First-principles data

## trigonal NbWV2Se8 [P3m1], under an applied pressure of 6 GPa
GGA-PBE results
D(E) averaged from about 0.4 eV below to about 0.4 eV above E_F: 0.487 states/eV per atom
spin polarization ratio near the Fermi energy: -10.42 %
highest spin moment of any atom: 0.607 Bohr magnetons

## trigonal AlSb2PTe5 [P3m1]
rev-vdW-DF2 results
D(E) averaged from about 0.4 eV below to about 0.4 eV above E_F: 0.373 states/eV per atom

## NbWTi2O8 [Immm], +4.5% uniaxial strain along [100]
WC results
D(E) averaged from about 0.4 eV below to about 0.4 eV above E_F: 0.627 states/eV per atom

## rhombohedral HfZr2Nb2O10 [R-3m]
r2SCAN+rVV10 results
remark: doubtful
D(E) averaged from about 0.4 eV below to about 0.4 eV above E_F: 0.521 states/eV per atom

## monoclinic TiCoTe4 [P2/m]
r2SCAN+rVV10 results
D(E) averaged from about 0.4 eV below to about 0.4 eV above E_F: 0.494 states/eV per atom

## trigonal ordered Sn0.25Si1.75GeC [P3m1], under an applied pressure of 20 GPa
GGA-PBE results
remark: doubtful: the cells may differ in a second way, such as a distortion that only some of them made, so their differences needn't come from the stated change
D(E) averaged from about 0.4 eV below to about 0.4 eV above E_F: 0.271 states/eV per atom

## AuCu9In2 [Cmmm], at 6 GPa
GGA-PBE results
D(E) averaged from about 0.4 eV below to about 0.4 eV above E_F: 0.312 states/eV per atom

## rhombohedral Hf7CN6 [R-3m]
GGA-PBEsol results
D(E) averaged from about 0.4 eV below to about 0.4 eV above E_F: 0.281 states/eV per atom

## TaNbMo4P6 [Cm], -1.5% biaxial strain in the (100) plane
GGA-PBEsol results
remark: doubtful: the average over energy may be far from the value at the Fermi level itself, and can even change the other way
D(E) averaged from about 0.4 eV below to about 0.4 eV above E_F: 0.425 states/eV per atom

## TaC [P3m1]
GGA-PBEsol results
D(E) averaged from about 0.4 eV below to about 0.4 eV above E_F: 0.420 states/eV per atom

## hexagonal ordered Ba1.5Sr1.5MnN3 [P-6], under biaxial strain of +4.5% in the (0001) plane
revPBE results
D(E) averaged from about 0.4 eV below to about 0.4 eV above E_F: 0.427 states/eV per atom
spin polarization ratio near the Fermi energy: 62.38 %
highest spin moment of any atom: 1.193 Bohr magnetons

## orthorhombic HfNbO4 [Pmn21]
GGA-PBEsol results
D(E) averaged from about 0.4 eV below to about 0.4 eV above E_F: 0.386 states/eV per atom

## monoclinic Cs2Rb2NBr [Pm], cell parameters taken from Cs2Rb2NCl
r2SCAN+rVV10 results
remark: doubtful
D(E) averaged from about 0.4 eV below to about 0.4 eV above E_F: 0.207 states/eV per atom

## monoclinic ordered W0.75Mo0.25Te2 [Pm], +2.25% axial strain in the [001] direction
LDA+SOC results
D(E) averaged from about 0.4 eV below to about 0.4 eV above E_F: 0.321 states/eV per atom

## monoclinic In3Cu5O4 [Cm]
GGA-PBE results
remark: doubtful
D(E) averaged from about 0.4 eV below to about 0.4 eV above E_F: 0.219 states/eV per atom

## trigonal ordered Ta0.375Nb0.625N [P3m1], +3% biaxial strain parallel to (0001), zero out-of-plane strain
GGA-PBEsol results
D(E) averaged from about 0.4 eV below to about 0.4 eV above E_F: 0.122 states/eV per atom
strain energy per atom: 46.65 meV/atom
average in-plane stress (σ_xx + σ_yy)/2 (tensile > 0): 22.09 GPa

## monoclinic Ge8Si7C [Cm], under an applied pressure of 2 GPa
GGA-PBE results
D(E) averaged from about 0.4 eV below to about 0.4 eV above E_F: 0.074 states/eV per atom

## Pt4Ni4Ge3Ti5 [Pm]
GGA-PBEsol results
D(E) averaged from about 0.4 eV below to about 0.4 eV above E_F: 0.639 states/eV per atom

## trigonal Sn7Si5 [P3m1], -3% biaxial strain parallel to (0001), zero out-of-plane strain
revPBE results
D(E) averaged from about 0.4 eV below to about 0.4 eV above E_F: 0.145 states/eV per atom

## trigonal Nb3MoS7Se [P3m1], under biaxial strain of +1.5% in the (0001) plane
r²SCAN results
remark: doubtful
D(E) averaged from about 0.4 eV below to about 0.4 eV above E_F: 0.526 states/eV per atom

## CoF3 [Pm-3m]
r²SCAN results
remark: doubtful
D(E) averaged from about 0.4 eV below to about 0.4 eV above E_F: 0.656 states/eV per atom
spin polarization ratio near the Fermi energy: -90.16 %

## polarite (BiPd), under biaxial strain of +1% in the (001) plane
WC results
D(E) averaged from about 0.4 eV below to about 0.4 eV above E_F: 0.475 states/eV per atom

## monoclinic Hf2Ta3WC6 [Cm]
GGA-PBE results
D(E) averaged from about 0.4 eV below to about 0.4 eV above E_F: 0.316 states/eV per atom

## Zr3Si [P42/n]
rev-vdW-DF2 results
D(E) averaged from about 0.4 eV below to about 0.4 eV above E_F: 0.985 states/eV per atom

## hexagonal HfMo2N3 [P63/mmc], under biaxial strain of +1% in the (11-20) plane
r2SCAN+rVV10 results
D(E) averaged from about 0.4 eV below to about 0.4 eV above E_F: 0.333 states/eV per atom

## cubic TiP [Fm-3m], input structure in space group C2/m
AM05 results
D(E) averaged from about 0.4 eV below to about 0.4 eV above E_F: 0.620 states/eV per atom

## hexagonal ordered Ta0.5Nb0.5C [P-6], under biaxial strain of -3% in the (10-10) plane
LAK results
D(E) averaged from about 0.4 eV below to about 0.4 eV above E_F: 0.484 states/eV per atom

## L10 CoPt [P4/mmm], spins alternating (001) planes
GGA-PBE results
D(E) averaged from about 0.4 eV below to about 0.4 eV above E_F: 1.337 states/eV per atom
highest spin moment of any atom: 1.885 Bohr magnetons
ħω_p (directional average): 4.525 eV
basal-plane Drude plasma energy ħω_p: 4.579 eV
Drude plasma energy ħω_p along the c axis: 4.413 eV
⟨ρλ⟩ (orientational average): 8.368 10⁻¹⁶ Ω m²
lab value: CoPt (P4/mmm): ordered moment 1.7 μB (for Co, on a powder)

## monoclinic Ti5NbC3N3 [Cm], -2.4% axial strain in the [100] direction
rev-vdW-DF2 results
D(E) averaged from about 0.4 eV below to about 0.4 eV above E_F: 0.338 states/eV per atom

## rhombohedral Fe3Al3S4O4 [R3m]
GGA-PBE results
D(E) averaged from about 0.4 eV below to about 0.4 eV above E_F: 0.440 states/eV per atom
spin polarization ratio near the Fermi energy: -15.03 %
highest spin moment of any atom: 3.082 Bohr magnetons

## monoclinic RuCoPd2Si8 [P2/m], under an applied pressure of 2.5 GPa
GGA-PBEsol results
D(E) averaged from about 0.4 eV below to about 0.4 eV above E_F: 0.284 states/eV per atom

## cubic Ni4GeS8 [F-43m]
GGA-PBE results
D(E) averaged from about 0.4 eV below to about 0.4 eV above E_F: 0.647 states/eV per atom